Simulation summary

At the DFT (LDA) level, ordered FeSe0.5Te0.5 [P-6m2, #187] shows a density of states N(E) averaged over approximately E_F ± 0.4 eV of 1.075 states/eV per atom, a spin polarization near the Fermi level of -50.01 % and a maximum local spin moment of 2.463 μB.
According to DFT-PBEsol, Zr3Ti2Si3 [P63/mcm] has a density of states N(E) averaged over approximately E_F ± 0.4 eV of 0.579 states/eV per atom.
According to LDA (VWN), In at the Pt position (next to 2 S and 4 Se) in ordered PtS0.5Se1.5 [Pm, #6] (dopant: In, 25%) has a density of states N(E) averaged over approximately E_F ± 0.4 eV of 0.274 states/eV per atom.
At the SCAN level, a neutral C-site vacancy (next to 3 Mo and 3 W) in TiWMoC2 [R3m, #160] (calculated in a cell of 35 atoms) shows a density of states N(E) averaged over approximately E_F ± 0.4 eV of 0.530 states/eV per atom.
At the rSCAN level, InGaNAs [Pmm2, #25] (-2% biaxial strain in the (100) plane, indexed on the ordered cell) shows a density of states N(E) averaged over approximately E_F ± 0.4 eV of 0.138 states/eV per atom.
At the SCAN level, Ti3VAl2C2 [P3m1, #156] shows a density of states N(E) averaged over approximately E_F ± 0.4 eV of 0.416 states/eV per atom.
At the DFT (r2SCAN) level, Mo at the Fe position (site 2 of 3) in Fe3Ni4 [R3m, #160] (dopant: Mo, 8.33%) (remark: doubtful) shows a density of states N(E) averaged over approximately E_F ± 0.4 eV of 0.949 states/eV per atom, a spin polarization near the Fermi level of -63.15 %, a total spin moment per cell of 40.13 μB and a maximum local spin moment of 2.977 μB.
At the r2SCAN+rVV10 level, Zn substituting for Ga in Cu6GaSn [P-6m2] (1 in 6) shows a density of states N(E) averaged over approximately E_F ± 0.4 eV of 0.270 states/eV per atom.
According to AM05, Cd at the Al position in C15 CaAl2 [Fd-3m, #227] (1 out of 32) has a density of states N(E) averaged over approximately E_F ± 0.4 eV of 0.512 states/eV per atom.
At the DFT (r2SCAN) level, Zn at the Al position (next to 6 Al, 2 Ni and 3 Pt) in PtNiAl3 [Cm, #8] (-0.5% (11-20) epitaxial strain, dopant fraction 1/18) shows a density of states N(E) averaged over approximately E_F ± 0.4 eV of 0.236 states/eV per atom.
According to DFT-PBEsol, S substituting for C in Ti4InAlC2 [P-6m2] (1 in 8) has a density of states N(E) averaged over approximately E_F ± 0.4 eV of 0.425 states/eV per atom.
According to revTPSS, Ni3PtGeSi3 [Pm, #6] has a density of states N(E) averaged over approximately E_F ± 0.4 eV of 0.318 states/eV per atom.
At the r2SCAN+SOC level, Bi at the Ge position (site 3 of 6) in Sc5Ta5Ge6 [Pm, #6] (dopant: Bi, 16.7%) shows a density of states N(E) averaged over approximately E_F ± 0.4 eV of 0.623 states/eV per atom.
At the WC level, W2Mo5 [C2/m, #12] shows a density of states N(E) averaged over approximately E_F ± 0.4 eV of 0.592 states/eV per atom.
According to r2SCAN+D3(BJ), Hf at the Sc position in C15 ScAl2 [Fd-3m, #227] (dopant: Hf, 25%) has a density of states N(E) averaged over approximately E_F ± 0.4 eV of 0.422 states/eV per atom.
At the DFT-PBE level, N substituting for C (next to 2 Ta and 4 Zr) in ZrTa2C3 [Pmmn] (16.7% N) shows a density of states N(E) averaged over approximately E_F ± 0.4 eV of 0.297 states/eV per atom.
According to DFT (LDA), HfMoSe3Te [P3m1] has a density of states N(E) averaged over approximately E_F ± 0.4 eV of 0.400 states/eV per atom.
At the DFT (r2SCAN) level, As at the Si position (next to 1 Si) in Ba5Si3 [P4/ncc, #130] (1 out of 12) shows a density of states N(E) averaged over approximately E_F ± 0.4 eV of 0.474 states/eV per atom.
At the DFT (LDA) level, Ta2Nb2C3 [R3m, #160] shows a density of states N(E) averaged over approximately E_F ± 0.4 eV of 0.389 states/eV per atom.
At the DFT (r2SCAN) level, C54 titanium digermanide [Fddd, #70] shows a density of states N(E) averaged over approximately E_F ± 0.4 eV of 0.352 states/eV per atom.
According to DFT (LDA), In substituting for Si in FeB-type LaSi [Pnma] (12.5% In) has a density of states N(E) averaged over approximately E_F ± 0.4 eV of 0.829 states/eV per atom.
According to PBE+D3(BJ), a neutral Ta-site vacancy in TaWSSe3 [P3m1, #156] (calculated in a cell of 24 atoms) has a density of states N(E) averaged over approximately E_F ± 0.4 eV of 0.248 states/eV per atom.
At the DFT (LDA) level, TiMoN2 [P-6m2] (under +0.8% of biaxial strain in the (0001) plane) shows a density of states N(E) averaged over approximately E_F ± 0.4 eV of 0.356 states/eV per atom.
According to rev-vdW-DF2, Ta at the W position in NbWSe4 [P-3m1, #164] (1 out of 6) has a density of states N(E) averaged over approximately E_F ± 0.4 eV of 0.519 states/eV per atom.
At the PW91 level, HgPb2Sn [Cm, #8] shows a density of states N(E) averaged over approximately E_F ± 0.4 eV of 0.485 states/eV per atom.
At the DFT-PBEsol level, cobalt [Fm-3m, #225] shows a density of states N(E) averaged over approximately E_F ± 0.4 eV of 1.144 states/eV per atom, a spin polarization near the Fermi level of -61.61 % and a maximum local spin moment of 1.611 μB. Experiment gives Co (cubic close-packed (fcc), nanocrystalline, Fm-3m) an ordered moment of 1.8 μB (film, 21.6 nm, for Co, 300 K, SQUID magnetometry).
At the DFT-PBE level, Ag9In2Sn [P2/m, #10] shows a density of states N(E) averaged over approximately E_F ± 0.4 eV of 0.284 states/eV per atom.
At the rVV10 level, a neutral Te-on-Se antisite in NbWSe2Te2 [P-6m2] (24-atom cell) (remark: doubtful) shows a density of states N(E) averaged over approximately E_F ± 0.4 eV of 0.501 states/eV per atom.
According to DFT-PBE, NbGe2 [P6222] has a density of states N(E) averaged over approximately E_F ± 0.4 eV of 0.368 states/eV per atom.
At the DFT-PBEsol level, a neutral N vacancy (next to 3 Ta and 3 W) in TiTaWN3 [P3m1] (24-atom cell) shows a density of states N(E) averaged over approximately E_F ± 0.4 eV of 0.473 states/eV per atom.
According to SCAN, O at the N position (site 1 of 3) in ordered Zr0.2Ti0.8N [Immm, #71] (dopant: O, 10%) has a density of states N(E) averaged over approximately E_F ± 0.4 eV of 0.401 states/eV per atom.
At the DFT-PBE level, Si5GeC2Sn2 [Imm2, #44] (remark: doubtful) shows a density of states N(E) averaged over approximately E_F ± 0.4 eV of 0.223 states/eV per atom.